Computed values

* RbI3 in I4/mmm, no. 139: DFT-PBE (remark: doubtful: it relaxed to a cell whose proportions differ from the given one's by over 8%) C44 -0.05 GPa
* InHfZr3AlN2 in P3m1, no. 156: SevenNet-0 (machine-learned potential) C44 47.81 GPa
* AlTaO4 in I41/amd, no. 141: MACE-MPA-0 (machine-learned potential) C44 40.90 GPa, ν (Hill average) 0.363, longitudinal sound speed in the polycrystalline material 6.943 km s⁻¹, aggregate shear-wave velocity VS 3.216 km s⁻¹, θD from the mean sound velocity 485.5 K
* MgCoO2 in P3m1, no. 156: SevenNet-0 (machine-learned potential) C44 27.36 GPa
* Fe2Co3Au3 in P-4m2, no. 115: EAM (force field) C44 68.90 GPa
* CuZnO2 in P3m1, no. 156: SevenNet-l3i5 (machine-learned potential) C44 16.14 GPa, ν (Hill average) 0.435, longitudinal sound speed in the polycrystalline material 4.835 km s⁻¹, aggregate shear-wave velocity VS 1.642 km s⁻¹, θD from the mean sound velocity 242.4 K
* Ta2NbN3 in P63/mmc, no. 194: PET-OMat-S (machine-learned potential) C44 209.9 GPa
* Ba2SbI in P3m1, no. 156: PET-OMat-S (machine-learned potential) C44 0.87 GPa, ν (Hill average) 0.401
* Pd: PW91 C44 62.47 GPa, ν (Hill average) 0.386, longitudinal sound speed in the polycrystalline material 4.420 km s⁻¹, aggregate shear-wave velocity VS 1.904 km s⁻¹, θD from the mean sound velocity 257.7 K [experiment: C44 71.73 GPa (cubic, single crystal, 300 K), Poisson's ratio 0.39 (296 K, annealed), longitudinal speed of sound 4540 m/s (fcc, 293 K), transverse speed of sound 1900 m/s (fcc), Debye temperature 267 K]
* Ba3Fe2O5S in P4/mmm, no. 123: MACE-MPA-0 (machine-learned potential) C44 14.67 GPa, ν (Hill average) 0.326, longitudinal sound speed in the polycrystalline material 4.579 km s⁻¹, aggregate shear-wave velocity VS 2.326 km s⁻¹, θD from the mean sound velocity 301.3 K
* SnSi2Ge3 in I-4m2, no. 119: DFT-PBEsol C44 55.69 GPa
* TaC in F-43m: WC C44 87.21 GPa, ν (Hill average) 0.344, longitudinal sound speed in the polycrystalline material 5.455 km s⁻¹, aggregate shear-wave velocity VS 2.659 km s⁻¹, θD from the mean sound velocity 370.8 K [experiment: TaC (Fm-3m): Poisson's ratio 0.24 (experiment of Brown et al. 1966), Debye temperature 573 K (from elastic constants, per gram-atom basis, average or preferred value)]